| Crystal | Symmetry | experiment | Method | Calculated band gap [eV] |
|---|---|---|---|---|
| potassium difluoroiodate | Pca21, orthorhombic | - | HSE06 | 4.85 |
| Nb6AuPb | Pm-3 | - | r²SCAN | 0.00 |
| Li2AuI3 | P-421m | - | HSE06 | 3.33 |
| LiNiO2 | P21/c | LiNiO2 (R-3m): band gap 0.4 eV (powder) | HSE06 | 2.43 |
| SrGeF4 | P4/nmm, tetragonal | - | r²SCAN | 4.69 |
| CsYZnTe3 | Cmcm | - | HSE06 | 2.18 |
| SrPbI4 | P2/c | - | HSE06 | 3.50 |
| CaAl2Si2-type BaCd2As2 | - | band gap 0.73 eV (powder, photoluminescence) | HSE06 | 0.98 |